First-principles data

Neutral scandium on the hafnium site (Sc_Hf) in trigonal C2HfSc3Sn2 (P3m1) (32-atom host supercell) was studied in optB88-vdW, where its average DOS within approximately ±0.4 eV of the Fermi level equals 0.349 states/eV per atom.

Within PET-MAD-S 1.6 (machine-learned potential), NiAs-type CuSn (P6_3/mmc) is found to have an average volume per atom of 18.7 Å^3/atom. When it is measured, the volume is 19.33 Å³/atom (diffraction).

Neutral zirconium on the palladium site (Zr_Pd) in orthorhombic PdSbZr (Pnma) (pure-element reservoirs, 24-atom supercell) was studied in PET-MAD-S 1.6 (machine-learned potential), where its ΔEf equals 1.27 eV.

monoclinic S3Se3Sn4Te2 (Pm) was studied in DFT (LDA), where its average DOS within approximately ±0.4 eV of the Fermi level equals 0.242 states/eV per atom.

A neutral vanadium vacancy (Vac_V) (next to 3 C and 3 N) in trigonal C2N3Nb3V2 (P3m1) (40-atom host supercell) was studied in hybrid DFT (HSE06), where its average DOS within approximately ±0.4 eV of the Fermi level equals 0.309 states/eV per atom.

hexagonal AuLaSb (P6_3/mmc) was studied in DFT-PBEsol, where its theoretical energy separation between the highest filled and lowest empty states equals 0.000 eV.

monoclinic Au3In2Pd4 (C2/m) was studied in SOGGA, where its average volume per atom equals 16.2 Å^3/atom.

A fluorine dopant on an oxygen site (F_O) (site 3 of 3) in α-BaO8P2Zr (1 in every 24 substituted) was studied in DFT-PBEsol, where its total spin magnetic moment of the cell equals 1 Bohr magnetons and its highest spin magnetic moment among all atomic sites equals 0.267 Bohr magnetons.

The (110) face of monoclinic CaGaI3 (C2/m) (19.4 Å thick) was studied in LAK, where its ionisation energy equals 6.02 eV.

rhombohedral BiLaTeY (R3m) was studied in OFR2, where its theoretical band-gap energy equals 0.00 eV.

Within BLYP, orthorhombic Hf3PZn (Cmcm) (remark: doubtful: it includes the strain energy of another functional's geometry) is found to have an E_f of -0.47 eV per atom.

Within hybrid DFT (HSE06), a cadmium dopant on a palladium site (Cd_Pd) (15-fold site) in hexagonal CaPd12 (P6/mmm) (2.78% Cd-doped) is found to have an average DOS within approximately ±0.4 eV of the Fermi level of 0.826 states/eV per atom.

Within DFT (r2SCAN), a gallium dopant on a germanium site (Ga_Ge) in tetragonal AlGe2Pd7 (I4/mmm) (1 in every 6 substituted) is found to have an average DOS within approximately ±0.4 eV of the Fermi level of 0.273 states/eV per atom.

Within DFT-PBEsol, orthorhombic CoNbTe2 (Cmce) (remark: doubtful: it includes the strain energy of another functional's geometry) is found to have an E_f of -0.32 eV per atom.

Within HSE12, the (11-20) surface of In4AlN2As3 (R3m) (5.9 Å film) (remark: doubtful: this k-mesh is coarse for a metal) is found to have a conduction band minimum below the vacuum level of 4.31 eV.

The (11-20) face of rhombohedral Ru (ruthenium) (R-3m) (4.0 Å thick) was studied in DFT-PBEsol, where its theoretical band-gap energy equals 0.00 eV. When bulk Ru (P63/mmc) is measured, the band gap is 0 eV (a metal, no gap).

Neutral molybdenum on the zinc site (Mo_Zn) in cubic MoZn3 (Pm-3m) (32-atom host supercell) was studied in SOGGA11, where its average DOS within approximately ±0.4 eV of the Fermi level equals 0.373 states/eV per atom.

Within DFT-PBEsol, PtCu2Al (C2/m) is found to have an average DOS within approximately ±0.2 eV of the Fermi level of 0.295 states/eV per atom, a mean Fermi speed of 8.323 10⁵ m/s, a modulus of rigidity (Hill average) of 57.79 GPa, a VRH Young's modulus of 156.6 GPa, a polycrystalline Poisson's ratio ν (Hill average) of 0.355 and a polycrystalline longitudinal sound velocity of 4.797 km s⁻¹.

Sc2In2GaN5 (Immm) was studied in sX-LDA, where its theoretical smallest valence-to-conduction band gap at the same k-point equals 1.795 eV.

Within TASK, monoclinic BiMnO6Sr2 (C2/m) is found to have a net magnetization of 0.37 μB/atom.

The (010) surface of Ba3Ag2Sn2 (C2/m) (9.9 Å film) was studied in DFT-PBEsol, where its vacuum work function equals 2.70 eV.

The (11-20) face of rhombohedral AlH6Nd (R-3m) (6.3 Å thick) was studied in DFT-PBEsol, where its ionisation energy equals 4.88 eV.

Within DFT-PBEsol, a neutral phosphorus vacancy (V_P) (site 1 of 2) in monoclinic As3Ga4P (Pm) (32-atom host supercell) is found to have a theoretical energy separation between the highest filled and lowest empty states of 0.000 eV.

La8Au6LiCu (Fmm2) was studied in DFT (r2SCAN), where its average nearest-neighbor distance around Li (CN = 9) equals 3.147 Å.